Simulation summary

SnGeTe (P4/nmm)
functional: MACE-MPA-0 (machine-learned potential)
volume: 28.6 Å³ per atom

MoSi2-type FeAl2
functional: DFT (LDA)
volume: 12.1 Å³ per atom

Cr2Mn3Al (P4/mmm)
functional: MACE-MPA-0 (machine-learned potential)
volume: 11.8 Å³ per atom

Mo2CuAl5 (P4/mmm)
functional: EAM (force field)
volume: 16.4 Å³ per atom

Lu2AlSi2 (Immm)
functional: AM05
volume: 18.5 Å³ per atom
experiment: volume 19.07 Å³/atom (diffraction)

Y3CuSnS7 (P6_3)
functional: DFT (r2SCAN)
volume: 21.4 Å³ per atom

ZrVNb2N4 (P3m1)
functional: DFT (r2SCAN)
volume: 10.5 Å³ per atom

Rb2TiCl4Br2 (I4/mmm), +1.6% biaxial strain in the (001) plane
functional: PET-OMat-S+D3(BJ) (machine-learned potential)
volume: 29.3 Å³ per atom